Computed values

Task: estimate the r²SCAN result for orthorhombic LaScO3.
Answer: lattice thermal conductivity along a at 300 K by the Boltzmann equation in r2SCAN 4.73 W/(m K), lattice thermal conductivity along b at 300 K by the Boltzmann equation in r2SCAN 5.24 W/(m K), lattice thermal conductivity along c at 300 K by the Boltzmann equation in r2SCAN 5.54 W/(m K), free path beyond which half of the heat is carried at 300 K by the Boltzmann equation in r2SCAN 72.4 nm, mean lattice thermal conductivity with one isotope of each element at 300 K by the Boltzmann equation in r2SCAN 5.18 W/(m K) and share of the heat-carrying phonons' scattering that is by four-phonon collisions at 300 K by the Boltzmann equation in r2SCAN 7.0 %

Q: What does r²SCAN give for hexagonal CaTeO3 [#186]?
A: The density is 3.78 g/cm³, the energy above competing phases is 76 meV/atom and the cohesive energy is 4.63 eV/atom.

Task: estimate the r²SCAN result for tetragonal AgHg2GaS4 [#121].
Answer: density 6.19 g/cm³, energy above competing phases 18 meV/atom and cohesive energy 2.73 eV/atom

Task: estimate the HSE06 result for monoclinic CsRbLa2Si2O8 [#4].
Answer: calculated least direct gap 6.44 eV and calculated band gap with spin-orbit coupling 6.44 eV

Task: estimate the r²SCAN result for tetragonal CuAg2Zn3 [#123].
Answer: root-mean-square Fermi velocity 13.28 10⁵ m/s

Task: estimate the r2SCAN+U result for orthorhombic LiMnF3 [#62].
Answer: calculated band gap 4.9 eV

Q: What does r²SCAN give for a (100) slab of orthorhombic TlAgZn2As2Se6 [#23]?
A: The surface energy is 0.4 J/m².

Task: estimate the Boltzmann equation in the hybrid HSE06 result for NaLiCu2O4 [P2/m] (temperature: 300).
Answer: mean width of the phonons, as a share of their frequency, in HSE06 at 300 K 13.8 %

Q: What does r2SCAN+rVV10 give for AgRh3Se8 [R-3]?
A: The density is 7.55 g/cm³, the energy above competing phases is 42 meV/atom, the cohesive energy is 3.92 eV/atom and the states at Fermi level is 0.51 per eV per atom.

Q: What does G0W0 from r2SCAN give for tetragonal ZnInGaGeAs4 [#82]?
A: The complexity factor of the electrons by G0W0 is 0.9, the electron mass by G0W0, in the lightest direction is 0.05 mₑ, the electron mass by G0W0, in the heaviest direction is 0.06 mₑ, the assured complexity factor of the electrons by G0W0 is 0.9 and the assured density-of-states mass of the electrons by G0W0 is 0.05 mₑ.

Q: What does G0W0 from r2SCAN give for SrHfTi2O7 [I-4m2] (gap: G0W0)?
A: The calculated least direct gap by G0W0, before the exciton is 4.12 eV.

Task: estimate the r2SCAN+rVV10 result for YAl2(BO3)2(OH)3 [P3].
Answer: magnetic moment 0.0 μB per atom

Task: estimate the Boltzmann equation in PET-OMat, on a structure that the potential relaxed and DFT didn't result for orthorhombic CaV2O5 [#59] (temperature: 300).
Answer: share of the lattice thermal conductivity that is tunnelling between modes at 300 K by the Boltzmann equation in a learned potential 7.68 %, share of the heat-carrying phonons' scattering that is by four-phonon collisions at 300 K by the Boltzmann equation in a learned potential 10.0 %, free path beyond which half of the heat is carried at 300 K by the Boltzmann equation in a learned potential 6.9 nm, lattice thermal conductivity along a at 300 K by the Boltzmann equation in a learned potential 4.12 W/(m K), lattice thermal conductivity along b at 300 K by the Boltzmann equation in a learned potential 5.03 W/(m K) and lattice thermal conductivity along c at 300 K by the Boltzmann equation in a learned potential 2.61 W/(m K)

Q: What does r²SCAN give for the (0001) surface of NaTi3W2Fe2Co3As6 [P3m1] (no spin) (remark: may be polar)?
A: The surface energy is 0.7 J/m².

Q: What does r2SCAN+rVV10 give for triclinic SiB6As [#2]?
A: The calculated band gap is 2.8 eV.

Task: estimate the r²SCAN result for tetragonal CdAl3Sb4 [#121].
Answer: volume 30 Å³ per atom

Task: estimate the r²SCAN result for rhombohedral Cd2Hf2(CN2)3N2 [#166].
Answer: density-of-states mass of the electrons 1.20 mₑ, density-of-states mass of the holes 5.29 mₑ, electrons' least distance to the next band, among the states near their edge 0.36 eV, electron mass in the lightest direction 0.64 mₑ, electron mass in the heaviest direction 3.46 mₑ and distance from the electrons' edge to the other spin's 0.00 eV

Task: estimate the DD-r2SCANH with spin-orbit coupling result for cubic KBaBi [#216].
Answer: calculated band gap 1.3 eV

Q: What does Eliashberg theory (on r2SCAN's linear response, with PBEsol's spin-orbit correction) give for monoclinic TlBi [#11] (spin-orbit: if heavy)?
A: The coherence length without defects in r2SCAN, with any correction for spin-orbit coupling is 43 nm, the spread of the superconducting gap over the Fermi surface in r2SCAN, with any correction for spin-orbit coupling is 19 % and the product of λ and the phonons' mean square energy in r2SCAN, with any correction for spin-orbit coupling is 36 meV².

Task: estimate the r²SCAN result for orthorhombic Sc6Ni18Ge11 [#71].
Answer: bulk modulus 164 GPa

Q: What does r2SCAN+U give for monoclinic Mg12HfV4O18 [#10]?
A: The density is 4.65 g/cm³ and the energy above competing phases is 34 meV/atom.

Task: estimate the r²SCAN result for RuRhAl5Si [P-6m2].
Answer: bulk modulus 156 GPa

Task: estimate the r2SCAN+rVV10 result for triclinic SbNOF6 [#2].
Answer: density 3.61 g/cm³, energy above competing phases -63 meV/atom and cohesive energy 3.68 eV/atom

As measured, Hf3N4 (I-43d) has a band gap of 1.8 eV (at an unstated temperature, by x-ray absorption and emission).
Q: What does HSE06 give for orthorhombic Hf3N4 [#63]?
A: The calculated band gap is 0.8 eV.